Benchmark for K2C2O4 (Pbam)

### Volume
| source | value | notes |
|---|---|---|
| PBE | 15 Å³/atom | calculated |
| r²SCAN+rVV10 | 13.79 Å³/atom | calculated |
| PET-OMat-S (machine-learned potential) | 15.06 Å³/atom | calculated |
| r2SCAN | 14.18 Å³/atom | calculated |
| MACE-MPA-0 (machine-learned potential) | 15.15 Å³/atom | calculated |
| revPBE | 15.9 Å³/atom | calculated |
| expt. | 14.35 Å³/atom | diffraction |

### Formation energy
| source | value | notes |
|---|---|---|
| PBE | -1.597 eV/atom | calculated |
| MACE-MPA-0 (machine-learned potential) | -1.727 eV/atom | calculated |
| r²SCAN+rVV10 | -1.718 eV/atom | calculated |
| r2SCAN | -1.679 eV/atom | calculated |
| expt. | -1347 kJ/mol, or -1.745 eV/atom | formation enthalpy, powder, 298.15 K, solution calorimetry |